nickel, V_Ni^{0}, supercell size: 27 atoms | PBE | average outward relaxation of the first-neighbor shell around the defect: -0.028 angstrom | max. displacement of host atoms: 0.028 angstrom
orthorhombic TaAl (Cmmm), (010) face, film 14.8 angstroms in thickness | r2SCAN (remark: doubtful: it includes the strain energy of another functional's geometry) | surface energy γ: 2.1 J m⁻²
MgZnSe2 (P3m1), (11-20) surface, 4.1 Å film | HSE06@PBE | electron affinity: 3.1 eV
wurtzite aluminum monophosphide (P63mc), (11-20) face, film 11.7 angstroms in thickness | LDA | VBM depth below vacuum: 5.7 eV
Ta3NbN4O4 (P1) | PBEsol | calculated density: 9.881 g cm⁻³ | average distance from each atom to its closest neighbor: 2.018 angstrom | cell parameter a: 4.957 angstrom | lattice constant b: 5.025 angstrom | cell parameter along the c axis: 5.176 angstrom | Ta–neighbour distance averaged over the 7 closest atoms: 2.087 angstrom
orthorhombic Hf2CSi (Imm2), (100) face, film 4.6 angstroms in thickness | r2SCAN | surface energy γ: 1.9 J m⁻²
ZrTe2 (P-3m1), neutral H interstitial, 27-atom cell | PBE+D3(BJ) | DOS near E_F (about ±0.4 eV): 0.348 states/eV per atom
rhombohedral In3Al2NAs4 (R3m) | PBEsol | theoretical energy gap: 0.0 eV
TiTa (Cmmm), (100) surface, 4.9 Å film | PBEsol | DOS near E_F (about ±0.2 eV): 1.372 states/eV per atom
monoclinic In2AlGaP4 (Cm) | PBE | calculated density: 3.981 g cm⁻³ | average distance from each atom to its closest neighbor: 2.432 angstrom | cell parameter a: 13.41 angstrom | lattice constant b: 4.044 angstrom | cell parameter along the c axis: 7.029 angstrom | lattice angle β of the conventional cell: 99.90 degrees
monoclinic SnPt2Se6 (C2/m) | PBE+D3(BJ) | cell parameter a: 12.20 angstrom | lattice constant b: 3.816 angstrom | cell parameter along the c axis: 8.332 angstrom | calculated density: 8.452 g cm⁻³ | average distance from each atom to its closest neighbor: 2.545 angstrom | lattice angle β of the conventional cell: 95.42 degrees
rhombohedral copper gallium ditelluride (R3m), P_Te (next to 1 Cu and 3 Ga), P doping level: 12.5% | r2SCAN (remark: doubtful: the average over energy may be far from the value at the Fermi level itself, and can even change the other way) | DOS near E_F (about ±0.4 eV): 0.175 states/eV per atom
CrIBr2, two-dimensional crystal | vdW-DF2 | maximum spin magnetic moment on a single atom: 2.896 μB
wurtzite CdS (P63mc), Br substituting for S, 25% Br | PBE (remark: doubtful) | net spin magnetisation per cell: 0.201 μB | maximum spin magnetic moment on a single atom: 0.054 μB
monoclinic Ni3Al4 (C2/m), (001) face, film 6.2 angstroms in thickness | r2SCAN | DOS near E_F (about ±0.2 eV): 0.613 states/eV per atom
orthorhombic Si2GeO6 (C222) | PBE | atomic volume: 15 A^3/atom
MnP-type platinum monosilicide, (010) face, film 3.6 angstroms in thickness | MACE-MPA-0 (machine-learned potential) | surface energy γ: 1.1 J m⁻²
LaOI (P4/nmm), neutral H interstitial, 24-atom cell | LDA | theoretical maximum bandgap in the neighbourhood of the Fermi energy: 3.329 eV | theoretical HOMO-LUMO gap: 0.000 eV; vs observed: undoped LaOI (P4/nmm): band gap 4.82 eV (powder, diffuse reflectance)
rhombohedral Hf2Zr2C3N (R-3m), (11-20) face, film 6.5 angstroms in thickness | PBEsol | DOS near E_F (about ±0.2 eV): 0.340 states/eV per atom
beta-Sn (I41/amd), (100) surface, 8.7 Å film | PBE+SOC (remark: doubtful: it includes the strain energy of another functional's geometry) | surface energy γ: 0.4 J m⁻²; vs observed: Sn (I41/amd): mean surface energy 0.68 J/m² (at the melting point)
zincblende cadmium monoxide | vdW-DF | atomic volume: 18 A^3/atom; vs observed: CdO (Fm-3m): volume 12.95 Å³/atom (diffraction)
monoclinic Zr3NbW2N6 (Cm) | LAK (remark: doubtful: it includes the strain energy of another functional's geometry) | heat of formation: -1.0 eV/atom
2H-tungsten(IV) telluride, two-dimensional crystal, 1-layer slab | LDA | hole effective mass (harmonic mean over directions): 0.420 m₀
hexagonal PtAuMg6 (P-6m2) | EAM (force field) | compression modulus: 59 GPa
baddeleyite-type TiO2 (P21/c) | PBE | theoretical energy gap: 2.4 eV; vs observed: TiO2 (anatase, I41/amd): band gap 3.2 eV
carbon, P_C in a sheet, P doping level: 5.56% | PBE+D3 (remark: doubtful) | electron affinity: 4.4 eV
monoclinic Ti4IrNi3Si4 (Pm), V_Ni^{0} (site 1 of 3), supercell size: 24 atoms | r2SCAN | average outward relaxation of the first-neighbor shell around the defect: -0.119 angstrom | max. displacement of host atoms: 0.135 angstrom
α-aluminum(III) oxide | PBE0 | theoretical energy gap: 8.7 eV; vs observed: band gap 8.8 eV
Y4P3N (Pm-3m) | PBE | θ_D from elastic constants: 455.4 K
Ge2SSe3, V_Se^{0} (site 1 of 3) in a sheet, supercell size: 36 atoms | PBE+D3 | DOS near E_F (about ±0.4 eV): 0.211 states/eV per atom
orthorhombic SrHfTe6 (Amm2), two-dimensional crystal, 2L | r²SCAN+D3(BJ)-ATM | theoretical energy gap: 0.0 eV
monoclinic InGa2Al2As5 (Cm), Sn_As (next to 3 Ga and 1 In), substitution level 1/15 | PBEsol | cell parameter a: 7.069 angstrom | lattice constant b: 4.085 angstrom | cell parameter along the c axis: 16.92 angstrom | average bond length at the dopant site (4 nearest neighbors): 2.624 angstrom | per-atom volume change ΔV/V_0: 1.500 %